CuO4I (I-42m), constrained to the AgO4I lattice; revPBE+D3(BJ) (remark: doubtful); average DOS within approximately ±0.2 eV of the Fermi level 0.317 states/eV per atom
CSi3 (R3m); DFT-PBE; average DOS within approximately ±0.2 eV of the Fermi level 0.184 states/eV per atom; ⟨vF⟩ 6.548 10⁵ m/s; VRH shear modulus G 54.00 GPa; polycrystalline Young's modulus (Hill) 136.3 GPa; stiffness matrix element C11 136.8 GPa; stiffness matrix element C12 24.30 GPa
MgSiTe3, sheet; DFT-PBE; average DOS within approximately ±0.2 eV of the Fermi level 0.397 states/eV per atom
L12 Pd3Au, (110) plane strained biaxially by +2%, remaining dimensions unchanged; DFT-PBE; average DOS within approximately ±0.2 eV of the Fermi level 1.355 states/eV per atom; strain energy Es 13.40 meV per atom; average in-plane normal stress (+ tensile, − compressive) 6.324 GPa
Pb2CdSeTe2 (I4mm); DFT-r2SCAN (remark: doubtful); average DOS within approximately ±0.2 eV of the Fermi level 0.037 states/eV per atom
CuAuZn2Ge2 (R3m), -1% uniaxial strain along [0001]; DFT-PBEsol; average DOS within approximately ±0.2 eV of the Fermi level 0.305 states/eV per atom; strain energy Es 0.525 meV per atom; uniaxial stress (tension positive) -0.741 GPa
Hg3S2Se (P-3m1); DFT-PBEsol; average DOS within approximately ±0.2 eV of the Fermi level 0.427 states/eV per atom
HfZrNi6 (P-6m2); rSCAN; average DOS within approximately ±0.2 eV of the Fermi level 0.258 states/eV per atom
Sn2SiC (Pmm2), on the lattice of Ge2SiC; DFT-r2SCAN; average DOS within approximately ±0.2 eV of the Fermi level 0.204 states/eV per atom; ⟨vF⟩ 9.682 10⁵ m/s
NiFe (R-3m); DFT-PBE; average DOS within approximately ±0.2 eV of the Fermi level 0.904 states/eV per atom; spin polarization around the Fermi energy -60.86 %; highest spin moment of any atom 2.571 μ_B; ΔE (vs. C2/m phase) 10.98 meV per atom [expt.: NiFe (alloy, Fm-3m): ordered moment 2.6 μB (for Fe, neutron diffuse scattering)]
CaPb3 (Pm-3m); SCAN (remark: doubtful); average DOS within approximately ±0.2 eV of the Fermi level 0.352 states/eV per atom; ⟨vF⟩ 5.563 10⁵ m/s
TaMo2N3 (P-3m1), at 3 GPa; DFT-PBE; average DOS within approximately ±0.2 eV of the Fermi level 0.562 states/eV per atom
Ag2BiSbO6 (R3); MS2 (remark: doubtful: the average over energy may be far from the value at the Fermi level itself, and can even change the other way); average DOS within approximately ±0.2 eV of the Fermi level 0.147 states/eV per atom
fluorite-type vanadium dihydride; DFT-PBEsol; average DOS within approximately ±0.2 eV of the Fermi level 0.458 states/eV per atom; ⟨vF⟩ 3.563 10⁵ m/s
InAlAsSb (Pmm2); DFT-PBEsol; average DOS within approximately ±0.2 eV of the Fermi level 0.399 states/eV per atom
Ta2IrAl (Pmmm); DFT-PBE; average DOS within approximately ±0.2 eV of the Fermi level 0.630 states/eV per atom; ⟨vF⟩ 4.135 10⁵ m/s
Cu3Se2 (P4mm), on the lattice of Cu3Te2; DFT-r2SCAN; average DOS within approximately ±0.2 eV of the Fermi level 0.652 states/eV per atom
HfV3C4 (C2/m); DFT (LDA); average DOS within approximately ±0.2 eV of the Fermi level 0.499 states/eV per atom
Sc3PbC (Pm-3m), (001) biaxial strain, ε = +1.5%; WC; average DOS within approximately ±0.2 eV of the Fermi level 0.539 states/eV per atom
In5Bi (R-3m); DFT-PBE; average DOS within approximately ±0.2 eV of the Fermi level 0.320 states/eV per atom
WSnS4 (P3m1); DFT (LDA); average DOS within approximately ±0.2 eV of the Fermi level 0.226 states/eV per atom
LiAg2Cd (Fm-3m); RPBE; average DOS within approximately ±0.2 eV of the Fermi level 0.332 states/eV per atom; ⟨vF⟩ 11.06 10⁵ m/s
MnP-type palladium monosilicide (Pnma); DFT-PBE; average DOS within approximately ±0.2 eV of the Fermi level 0.289 states/eV per atom
CuZr (Pm-3m); DFT-PBE; average DOS within approximately ±0.2 eV of the Fermi level 1.317 states/eV per atom; ⟨vF⟩ 3.100 10⁵ m/s; spin polarization around the Fermi energy -4.48 %
TiMoSi2 (Pmm2); DFT-PBEsol; average DOS within approximately ±0.2 eV of the Fermi level 0.462 states/eV per atom; ⟨vF⟩ 5.138 10⁵ m/s
Mg2PdZn (P4/mmm), ε_[001] = +1%, uniaxial; DFT-PBEsol; average DOS within approximately ±0.2 eV of the Fermi level 0.307 states/eV per atom
CaTaO3 (Pm-3m); WC; average DOS within approximately ±0.2 eV of the Fermi level 0.228 states/eV per atom
La2AlAs3 (P-6m2), at 1 GPa; DFT-r2SCAN; average DOS within approximately ±0.2 eV of the Fermi level 0.381 states/eV per atom
Fe7Co (Cmmm); DFT-r2SCAN; average DOS within approximately ±0.2 eV of the Fermi level 0.633 states/eV per atom; spin polarization around the Fermi energy -59.90 %; highest spin moment of any atom 2.813 μ_B
Ge2SnC3 (P3m1); DFT (LDA); average DOS within approximately ±0.2 eV of the Fermi level 0.192 states/eV per atom
NaPt3B (P6/mmm); DFT-r2SCAN; average DOS within approximately ±0.2 eV of the Fermi level 0.283 states/eV per atom
Hf2Si (dihafnium silicide) (I4/mcm); DFT-PBEsol; average DOS within approximately ±0.2 eV of the Fermi level 0.408 states/eV per atom; direction-averaged ωp 3.630 eV; free-carrier plasma energy in the ab plane 2.809 eV; c-axis unscreened plasma energy 4.873 eV; ⟨ρλ⟩ (orientational average) 18.80 10⁻¹⁶ Ω m²; product of resistivity and electron mean free path in the ab plane 29.24 10⁻¹⁶ Ω m²